How well do first-principles methods describe BaNd2NiO5 (Immm)?

Volume: calculated: DFT-HSE06 14.75 Å³/atom; r²SCAN+rVV10 14.62 Å³/atom; r²SCAN+U 14.87 Å³/atom; DFT-PBE 15.05 Å³/atom; DFT-r2SCAN 14.82 Å³/atom | experiment: 14.70 Å³/atom (diffraction)